Computed values

DFT-r2SCAN run on Nb3Co2Si in Fd-3m finished: density = 8.16 g/cm³, energy above competing phases = 64 meV/atom, cohesive energy = 5.91 eV/atom, states at Fermi level = 0.75 per eV per atom
DFT-r2SCAN run on NbBaN2 in P4/nmm, no. 129 finished: density = 6.25 g/cm³, energy above competing phases = 126 meV/atom, cohesive energy = 5.66 eV/atom, states at Fermi level = 0.51 per eV per atom
DFT-HSE06 run on potassium iodate (KIO3) in R3c, no. 161 finished: volume = 18.5 Å³/atom [expt.: KIO3 (P1): volume = 17.76 Å³/atom (diffraction)]
DFT-r2SCAN run on Li4Ge in P2_13, no. 198 finished: magnetic moment = 0.00 μB/atom
DFT-r2SCAN run on Ti2HfN2 in Immm, no. 71 finished: density = 8.16 g/cm³, energy above competing phases = -29 meV/atom, cohesive energy = 6.74 eV/atom, states at Fermi level = 0.40 per eV per atom
DFT-PBE run on MnTiP in P-62m, no. 189 finished: formation energy = -1.04 eV/atom
r2SCAN+rVV10 run on ZnS in R-3m finished: computed least direct gap = 2.55 eV [expt.: ZnS (sphalerite, F-43m): band gap = 3.6 eV]
DFT-PBE run on lithium orthotantalate (Li3TaO4) in Pmn2_1, no. 31 finished: density = 4.74 g/cm³, cohesive energy = 5.68 eV/atom
r2SCAN+U run on Tc2Ti2Ba3O11 in C2/m, no. 12 finished: magnetic moment = 0.00 μB/atom
DFT-PBE run on LaB3O6 in P21 finished: density = 4.88 g/cm³, cohesive energy = 6.91 eV/atom [expt.: LaB3O6 (C2/c): density = 4.219 g/cm³ (single crystal, calculated from X-ray cell)]
r2SCAN+U run on RhNiBa2O6 in P6_3mc, no. 186 finished: density = 6.56 g/cm³
r2SCAN+rVV10 run on LiNa2As in Cmcm, no. 63 finished: formation energy = -0.57 eV/atom
DFT-r2SCAN run on SnNiSc in P-62m, no. 189 finished: density = 7.02 g/cm³, cohesive energy = 4.63 eV/atom, states at Fermi level = 0.29 per eV per atom
DFT-r2SCAN run on Fe4ZnCuO8 in R3m, no. 160 (remark: the magnetic order is undecided) finished: largest atomic moment = 3.84 μB, magnetisation = 0.87 T, size of the spin polarisation at Fermi level = 100 %, lead of parallel spins over the best other order = -178 meV per magnetic atom [expt.: Cu0.5Zn0.5Fe2O4 (alloy, Fd-3m): saturation moment per atom = 0.671 μB]
DFT-PBE run on edgarite (Nb3FeS6) finished: volume = 16.8 Å³/atom [expt.: volume = 17.53 Å³/atom (diffraction)]
DFT-PBE run on BaCs2I4 in Fd-3m, no. 227 finished: volume = 67.2 Å³/atom
DFT-r2SCAN run on Dy3Te2S3 in C2/m finished: volume = 28.5 Å³/atom
r2SCAN+rVV10 run on cadmium telluromolybdate (CdMoTeO6) in P-42_1m, no. 113 finished: shear modulus = 26 GPa, Young's modulus = 70 GPa
DFT-r2SCAN run on lithium orthoborate (Li3BO3) in R3, no. 146 finished: computed least direct gap = 6.53 eV
DFT-HSE06 run on lutetium tellurate (Lu2TeO6) in P-31c, no. 163 finished: formation energy = -2.50 eV/atom
r2SCAN+rVV10 run on cobalt(II) chloride (CoCl2) in P-3m1, no. 164 finished: largest atomic moment = 2.60 μB, magnetisation = 0.00 T, lead of parallel spins over the best other order = -2 meV per magnetic atom [expt.: CoCl2 (rhombohedral, R-3m): ordered moment = 3.1 μB (for Co, neutron diffraction)]
DFT-r2SCAN run on LaLuF6 in P1 finished: formation energy = -4.41 eV/atom
r2SCAN+rVV10 run on Ti2AlCsO6 in P-1, no. 2 finished: formation energy = -3.20 eV/atom
DFT-r2SCAN run on silica (SiO2) in I-4m2, no. 119 finished: magnetic moment = 0.00 μB/atom